First-principles data

Task: estimate the revTPSS result for Ru7Ti4As6 (space group Im-3m, #229).
Answer: V/N 14.7 Å³/atom

Task: estimate the r2SCAN result for the (20-1) facet of WGe2 (tungsten digermanide) (space group C2/m, #12).
Answer: vacuum work function 4.34 eV

Q: What does r2SCAN give for Zr4Sc21KAs20Te10 (space group C2/m, #12)?
A: The shear modulus μ is 18 GPa and the Young's modulus is 45 GPa.

Task: estimate the HSE06 result for CaHfTa2O8 (space group C2/c).
Answer: magnetic moment 0.00 μB per atom

Q: What does a learned potential, on a structure that the potential relaxed and DFT didn't give for PbZr6C2 (space group P31m, #157)?
A: The MLIP-relaxed volume (no DFT relaxation) is 19.95 Å³/atom, the MLIP formation energy (MLIP-relaxed structure, no DFT relaxation) is -0.465 eV per atom and the ML-potential decomposition energy (negative if stable, structure relaxed by the potential and not by DFT) is 173 meV/atom.

Q: What does r2SCAN+rVV10 give for the (110) surface of K2PbSnCl6 (space group P21/c)?
A: The surface energy is 0.25 J m⁻².

Q: What does r2SCAN+U give for Ga3FeBi4O12 (space group R3c, #161)?
A: The calculated density is 8.76 g cm⁻³ and the energy relative to competing phases is 44 meV/atom.

Q: What does HSE06 give for La10Mg4Sn5O30 (space group P-1)?
A: The theoretical bandgap energy is 1.48 eV.

Q: What does r2SCAN give for the (001) facet of Sn5HgRh2Rb (space group I4/mcm, #140)?
A: The vacuum work function is 2.85 eV.

Q: What does r2SCANh give for PaSr2N3 (space group C2/m, #12)?
A: The theoretical bandgap energy is 2.31 eV.

Q: What does r2SCAN+rVV10 give for AgCs2Cl3 (space group Pnma, #62)?
A: The magnetic moment is 0.00 μB per atom.

Task: estimate the r2SCAN result for IrV7 (space group I4/mmm, #139).
Answer: shear modulus μ 71 GPa and Young's modulus 193 GPa

Task: estimate the an independent-particle absorption spectrum (r2SCAN, shifted to HSE06's gap) result for NaLiO (space group P4/nmm) (gap: HSE06, wavelength: 589, thickness: 500).
Answer: theoretical energy of the absorption threshold above the fundamental gap 0.01 eV, n(589 nm) 1.64 and birefringence (λ = 589 nm) 0.030

Task: estimate the PBEsol result for PbTa2Ti4C4Sb3 (space group P-3m1, #164).
Answer: E_form -0.66 eV per atom

Q: What does r2SCAN+rVV10 give for Si16O31 (space group C2, #5)?
A: The magnetic moment is 0.00 μB per atom.

Q: What does r2SCAN give for the (010) facet of LaKSiO4 (space group Pnma, #62)?
A: The IP is 5.02 eV.

Task: estimate the r2SCAN result for Al34GaGdN36 (space group P3m1, #156).
Answer: bulk modulus B0 205 GPa

Q: What does r2SCAN give for the (211) facet of In2PtPd (space group Fm-3m, #225)?
A: The vacuum work function is 4.45 eV.

Task: estimate the r2SCAN result for a neutral N vacancy (VN) in U2MnN3 (space group Immm, #71).
Answer: change in total cell magnetization due to one vacancy -0.77 μ_B

Task: estimate the r2SCAN result for the (110) facet of Co3B (tricobalt boride) (space group Pnma, #62).
Answer: surface energy 2.54 J m⁻²

Q: What does r2SCAN give for ScPS (space group Pnma)?
A: The bulk modulus B0 is 101 GPa.

Task: estimate the r2SCAN result for the (20-1) facet of Lu2Ca9O12 (space group C2/m, #12) (remark: may be polar).
Answer: surface energy 1.37 J m⁻²

Q: What does r2SCAN give for Hg3Nb13N12 (space group P-6m2)?
A: The energy relative to competing phases is 72 meV/atom and the total DOS at the Fermi energy is 0.23 per eV per atom.

Task: estimate the r2SCAN result for Bi2SrO4 (space group I4/mmm, #139).
Answer: calculated density 7.45 g cm⁻³, energy relative to competing phases 77 meV/atom and cohesive energy (E_coh) 4.31 eV per atom
When Bi2SrO4 (C2/m) is measured, the density is 7.392 g/cm³ (from XRD lattice parameters).

Task: estimate the an estimate of Ce³⁺'s light (r2SCAN+U ΔSCF and a learned potential's force constants) result for GdLiSi2N4 (space group I-4, #82).
Answer: Ce(III) luminescence Stokes shift (est.) 0.14 eV and est. emission FWHM per band (Ce³⁺ doublet, 300 K) 159 meV

Q: What does r2SCAN give for layered hexagonal MoMgN2?
A: The calculated density is 6.27 g cm⁻³, the energy relative to competing phases is 89 meV/atom and the cohesive energy (E_coh) is 5.21 eV per atom.

Q: What does r2SCAN give for PbGeO4 (space group I41/a, #88)?
A: The theoretical bandgap energy is 0.25 eV.

Q: What does r2SCAN+rVV10 give for Ti6KSb8 (space group P6/mmm, #191)?
A: The E_form is -0.50 eV per atom.

Q: What does r2SCAN give for Nb3MnO4 (space group Pm-3n, #223)?
A: The bulk modulus B0 is 211 GPa.

Task: estimate the r2SCAN result for the (010) facet of PtFeB (space group Cmcm, #63).
Answer: adsorption energy E_ads of O at the r2SCAN level 1.20 eV

Q: What does r2SCAN give for Zn2P2O7 (zinc diphosphate) (space group C2/c, #15)?
A: The V/N is 11.1 Å³/atom.
In the lab, it shows a volume of 10.96 Å³/atom (diffraction).

Task: estimate the r2SCAN+rVV10 result for SrBa3C6 (space group Cm, #8).
Answer: calculated density 4.62 g cm⁻³, energy relative to competing phases -3 meV/atom and cohesive energy (E_coh) 5.65 eV per atom